First-principles data

ZnSi7P2 (space group I-4m2), temperature: 300, grain: 20 by Boltzmann equation in r2SCAN -> directionally averaged lattice thermal conductivity κ<sub>L</sub> at 300 K from the r2SCAN phonon BTE 39.82 W/m-K, κ<sub>lat</sub> along the lowest-conductivity axis (T = 300 K, BTE, r²SCAN) 21.90 W/m-K, highest-to-lowest directional ratio of lattice thermal conductivity κ<sub>l</sub> at 300 K obtained by solving the BTE with r2SCAN force constants 2.23, average frequency-normalised phonon linewidth at 300 K (Boltzmann transport, r2SCAN) 0.44 %, off-diagonal fraction κ<sub>OD</sub>/κ<sub>L</sub> at 300 K (BTE, r2SCAN) 0.35 %, direction-averaged κ<sub>L</sub> (r2SCAN, 300 K, 20 nm grains) 7 W/m-K
pyrochlore yttrium digermanate, temperature: 300 by Boltzmann equation in r2SCAN -> directionally averaged lattice thermal conductivity κ<sub>L</sub> at 300 K from the r2SCAN phonon BTE 7.62 W/m-K, r2SCAN phonon thermal conductivity κ<sub>ph</sub> in the direction of poorest heat conduction at 300 K 7.60 W/m-K, highest-to-lowest directional ratio of lattice thermal conductivity κ<sub>l</sub> at 300 K obtained by solving the BTE with r2SCAN force constants 1.00, average frequency-normalised phonon linewidth at 300 K (Boltzmann transport, r2SCAN) 2.30 %, off-diagonal fraction κ<sub>OD</sub>/κ<sub>L</sub> at 300 K (BTE, r2SCAN) 7.70 %
Cs4NbInP4 (space group I222), temperature: 300 by Boltzmann equation in r2SCAN -> directionally averaged lattice thermal conductivity κ<sub>L</sub> at 300 K from the r2SCAN phonon BTE 0.52 W/m-K, κ<sub>lat</sub> along the lowest-conductivity axis (T = 300 K, BTE, r²SCAN) 0.28 W/m-K, highest-to-lowest directional ratio of lattice thermal conductivity κ<sub>l</sub> at 300 K obtained by solving the BTE with r2SCAN force constants 3.43, average frequency-normalised phonon linewidth at 300 K (Boltzmann transport, r2SCAN) 4.31 %, off-diagonal fraction κ<sub>OD</sub>/κ<sub>L</sub> at 300 K (BTE, r2SCAN) 22.39 %
3C-SiC (space group F-43m), temperature: 300, grain: 20 by Boltzmann equation in r2SCAN -> directionally averaged lattice thermal conductivity κ<sub>L</sub> at 300 K from the r2SCAN phonon BTE 491.70 W/m-K, κ<sub>lat</sub> along the lowest-conductivity axis (T = 300 K, BTE, r²SCAN) 491.70 W/m-K, highest-to-lowest directional ratio of lattice thermal conductivity κ<sub>l</sub> at 300 K obtained by solving the BTE with r2SCAN force constants 1.00, average frequency-normalised phonon linewidth at 300 K (Boltzmann transport, r2SCAN) 0.13 %, off-diagonal fraction κ<sub>OD</sub>/κ<sub>L</sub> at 300 K (BTE, r2SCAN) 0.66 %, direction-averaged κ<sub>L</sub> (r2SCAN, 300 K, 20 nm grains) 37.5 W/m-K [experiment: thermal conductivity 4.9 W/(cm K) (β)]
HgZnSnTe<sub>4</sub> (space group P-42<sub>1</sub>m), temperature: 300 by Boltzmann equation in r2SCAN+rVV10 -> directionally averaged lattice thermal conductivity κ<sub>L</sub> at 300 K from the r2SCAN phonon BTE 1.09 W/m-K, κ<sub>lat</sub> along the lowest-conductivity axis (T = 300 K, BTE, r²SCAN) 0.96 W/m-K, highest-to-lowest directional ratio of lattice thermal conductivity κ<sub>l</sub> at 300 K obtained by solving the BTE with r2SCAN force constants 1.20, average frequency-normalised phonon linewidth at 300 K (Boltzmann transport, r2SCAN) 2.30 %, off-diagonal fraction κ<sub>OD</sub>/κ<sub>L</sub> at 300 K (BTE, r2SCAN) 6.81 %
GeSiAs2 (space group R3m), temperature: 300 by Boltzmann equation in r2SCAN+D4 -> directionally averaged lattice thermal conductivity κ<sub>L</sub> at 300 K from the r2SCAN phonon BTE 42.07 W/m-K, lowest directional κ<sub>L</sub> at 300 K (r2SCAN+vdW) 3.23 W/m-K, highest-to-lowest directional ratio of lattice thermal conductivity κ<sub>l</sub> at 300 K obtained by solving the BTE with r2SCAN force constants 19.03, mean phonon Γ/ω (r2SCAN+vdW, 300 K) 0.3 %, off-diagonal fraction κ<sub>OD</sub>/κ<sub>L</sub> at 300 K (BTE, r2SCAN) 0.06 %
Lu<sub>3</sub>Au<sub>3</sub>Sb<sub>4</sub> (space group I-43d), temperature: 300 by Boltzmann equation in r2SCAN+rVV10 -> directionally averaged lattice thermal conductivity κ<sub>L</sub> at 300 K from the r2SCAN phonon BTE 1.19 W/m-K, κ<sub>lat</sub> along the lowest-conductivity axis (T = 300 K, BTE, r²SCAN) 1.19 W/m-K, highest-to-lowest directional ratio of lattice thermal conductivity κ<sub>l</sub> at 300 K obtained by solving the BTE with r2SCAN force constants 1.00, average frequency-normalised phonon linewidth at 300 K (Boltzmann transport, r2SCAN) 1.70 %, off-diagonal fraction κ<sub>OD</sub>/κ<sub>L</sub> at 300 K (BTE, r2SCAN) 11.00 %
KGaAl<sub>2</sub>SnP<sub>4</sub> (space group P6<sub>3</sub>mc), temperature: 300 by Boltzmann equation in r2SCAN+rVV10 -> directionally averaged lattice thermal conductivity κ<sub>L</sub> at 300 K from the r2SCAN phonon BTE 9.63 W/m-K, κ<sub>L</sub>,max/κ<sub>L</sub>,min (r2SCAN+vdW, 300 K) 5.8, off-diagonal fraction κ<sub>OD</sub>/κ<sub>L</sub> at 300 K (BTE, r2SCAN) 1.16 %
copper antimony ditelluride (CuSbTe<sub>2</sub>) (space group Pnma), temperature: 300 by Boltzmann equation in r2SCAN+rVV10 -> directionally averaged lattice thermal conductivity κ<sub>L</sub> at 300 K from the r2SCAN phonon BTE 1.43 W/m-K, κ<sub>lat</sub> along the lowest-conductivity axis (T = 300 K, BTE, r²SCAN) 0.81 W/m-K, highest-to-lowest directional ratio of lattice thermal conductivity κ<sub>l</sub> at 300 K obtained by solving the BTE with r2SCAN force constants 2.56, average frequency-normalised phonon linewidth at 300 K (Boltzmann transport, r2SCAN) 2.74 %, off-diagonal fraction κ<sub>OD</sub>/κ<sub>L</sub> at 300 K (BTE, r2SCAN) 6.72 % [experiment: CuSbTe2 (phase not stated): thermal conductivity 1.34 W/(m K)]
BaSr<sub>3</sub>In<sub>6</sub>Ga<sub>2</sub>Ge<sub>15</sub> (space group R3), temperature: 300 by Boltzmann equation in r2SCAN -> directionally averaged lattice thermal conductivity κ<sub>L</sub> at 300 K from the r2SCAN phonon BTE 0.29 W/m-K, κ<sub>lat</sub> along the lowest-conductivity axis (T = 300 K, BTE, r²SCAN) 0.28 W/m-K, highest-to-lowest directional ratio of lattice thermal conductivity κ<sub>l</sub> at 300 K obtained by solving the BTE with r2SCAN force constants 1.02, average frequency-normalised phonon linewidth at 300 K (Boltzmann transport, r2SCAN) 7.40 %, off-diagonal fraction κ<sub>OD</sub>/κ<sub>L</sub> at 300 K (BTE, r2SCAN) 70.89 %
LiAgIn2Te4 (space group I-42m), temperature: 300 by Boltzmann equation in r2SCAN -> directionally averaged lattice thermal conductivity κ<sub>L</sub> at 300 K from the r2SCAN phonon BTE 2.54 W/m-K, κ<sub>lat</sub> along the lowest-conductivity axis (T = 300 K, BTE, r²SCAN) 2.03 W/m-K, highest-to-lowest directional ratio of lattice thermal conductivity κ<sub>l</sub> at 300 K obtained by solving the BTE with r2SCAN force constants 1.38, r2SCAN average phonon linewidth-to-frequency ratio at 300 K 2.2 %, off-diagonal fraction κ<sub>OD</sub>/κ<sub>L</sub> at 300 K (BTE, r2SCAN) 2.53 %
Sn<sub>3</sub>GeO<sub>8</sub> (space group Cmmm), temperature: 300 by Boltzmann equation in r2SCAN -> directionally averaged lattice thermal conductivity κ<sub>L</sub> at 300 K from the r2SCAN phonon BTE 29.98 W/m-K, r2SCAN phonon thermal conductivity κ<sub>ph</sub> in the direction of poorest heat conduction at 300 K 24.8 W/m-K, highest-to-lowest directional ratio of lattice thermal conductivity κ<sub>l</sub> at 300 K obtained by solving the BTE with r2SCAN force constants 1.47, average frequency-normalised phonon linewidth at 300 K (Boltzmann transport, r2SCAN) 0.91 %, off-diagonal fraction κ<sub>OD</sub>/κ<sub>L</sub> at 300 K (BTE, r2SCAN) 1.24 %
NaBiTeSe (space group R3m), temperature: 300 by Boltzmann equation in r2SCAN+rVV10 -> directionally averaged lattice thermal conductivity κ<sub>L</sub> at 300 K from the r2SCAN phonon BTE 1.32 W/m-K, κ<sub>lat</sub> along the lowest-conductivity axis (T = 300 K, BTE, r²SCAN) 0.85 W/m-K, highest-to-lowest directional ratio of lattice thermal conductivity κ<sub>l</sub> at 300 K obtained by solving the BTE with r2SCAN force constants 1.82, average frequency-normalised phonon linewidth at 300 K (Boltzmann transport, r2SCAN) 4.95 %, off-diagonal fraction κ<sub>OD</sub>/κ<sub>L</sub> at 300 K (BTE, r2SCAN) 11.99 %
hafnium zirconate (HfZrO<sub>4</sub>) (space group Cmmm), temperature: 300, grain: 20 by Boltzmann equation in r2SCAN -> directionally averaged lattice thermal conductivity κ<sub>L</sub> at 300 K from the r2SCAN phonon BTE 19.86 W/m-K, κ<sub>lat</sub> along the lowest-conductivity axis (T = 300 K, BTE, r²SCAN) 15.19 W/m-K, highest-to-lowest directional ratio of lattice thermal conductivity κ<sub>l</sub> at 300 K obtained by solving the BTE with r2SCAN force constants 1.81, average frequency-normalised phonon linewidth at 300 K (Boltzmann transport, r2SCAN) 1.70 %, off-diagonal fraction κ<sub>OD</sub>/κ<sub>L</sub> at 300 K (BTE, r2SCAN) 1.00 %, direction-averaged κ<sub>L</sub> (r2SCAN, 300 K, 20 nm grains) 7.7 W/m-K
lutetium disilicate (Lu<sub>2</sub>Si<sub>2</sub>O<sub>7</sub>) (space group P4<sub>1</sub>2<sub>1</sub>2), temperature: 300 by Boltzmann equation in r2SCAN -> directionally averaged lattice thermal conductivity κ<sub>L</sub> at 300 K from the r2SCAN phonon BTE 6.59 W/m-K, average frequency-normalised phonon linewidth at 300 K (Boltzmann transport, r2SCAN) 1.35 %, off-diagonal fraction κ<sub>OD</sub>/κ<sub>L</sub> at 300 K (BTE, r2SCAN) 5.33 % [experiment: Lu2Si2O7 (C2/m): thermal conductivity 8.7 W/(m K) (polycrystal, 295 K, steady-state thermoreflectance)]
RbSn<sub>3</sub>Sb<sub>3</sub> (space group Pnma), temperature: 300 by Boltzmann equation in r2SCAN -> directionally averaged lattice thermal conductivity κ<sub>L</sub> at 300 K from the r2SCAN phonon BTE 0.78 W/m-K, κ<sub>lat</sub> along the lowest-conductivity axis (T = 300 K, BTE, r²SCAN) 0.19 W/m-K, highest-to-lowest directional ratio of lattice thermal conductivity κ<sub>l</sub> at 300 K obtained by solving the BTE with r2SCAN force constants 8.96, average frequency-normalised phonon linewidth at 300 K (Boltzmann transport, r2SCAN) 1.70 %, off-diagonal fraction κ<sub>OD</sub>/κ<sub>L</sub> at 300 K (BTE, r2SCAN) 9.26 %